First-principles data

Q: What does DFT-HSE06 give for CsNaCdO2 (C2/m)?
A: The softest optical mode frequency at q = 0 (negative if unstable) is 27.04 1/cm.

Q: What does DFT-PBEsol give for cubic Li<sub>2</sub>AuBr (Fm-3m)?
A: The formation energy is -0.7 eV/atom.

Q: What does DFT-r2SCAN give for trigonal Ge<sub>2</sub>Si<sub>3</sub>C<sub>3</sub> (P3m1) ([11-20], [1-100] shear strain component = +4.5%)?
A: The density of electronic states g(E) within roughly 0.2 eV on either side of the Fermi level is 0.218 states/eV per atom, the energy relative to the unstrained structure is 9.560 meV atom⁻¹ and the σ<sub>shear</sub> is 5.189 GPa.

Q: What does DFT-PBEsol give for B11 TiAg?
A: The density of electronic states g(E) within roughly 0.2 eV on either side of the Fermi level is 0.464 states/eV per atom and the Fermi velocity averaged over the Fermi surface is 3.969 10⁵ m/s.

Task: estimate the AM05 result for AgAlO2 (P63/mmc).
Answer: calculated smallest valence-to-conduction band gap at the same k-point 2.520 eV

Measurements on HfSiO4 (I41/amd) find a volume of 10.73 Å³/atom (diffraction).
Q: What does MACE-MPA-0 (machine-learned potential) give for HfSiO4 (P63mc)?
A: The volume per atom is 23 Å³ per atom.

Q: What does WC give for cubic indium niobate (F-43m)?
A: The calculated smallest valence-to-conduction band gap at the same k-point is 4.526 eV.

Task: estimate the HSE12 result for tetragonal Nb<sub>2</sub>Pd (I4/mcm).
Answer: calculated VBM–CBM gap 0.0 eV